{"formula": "HfTiSi4", "sg": "Amm2", "xc": "PBEsol", "V/N [Å³ per atom]": 14.9}
{"formula": "InBiSe", "sg": "P3m1", "xc": "PET-OMAD-S (machine-learned potential)", "V/N [Å³ per atom]": 27.2}
{"formula": "4H-Ag", "case": "+1.2% biaxial strain in the (0001) plane", "xc": "EAM (force field)", "V/N [Å³ per atom]": 17.3, "measured": "unstrained Ag (P63/mmc): volume 18.04 Å³/atom (diffraction)"}
{"formula": "C15 ZrV2", "sg": "Fd-3m", "case": "-3.6% biaxial strain in the (001) plane", "xc": "PBEsol", "V/N [Å³ per atom]": 15.7, "measured": "unstrained ZrV2 (Fd-3m): volume 17.01 Å³/atom (diffraction)"}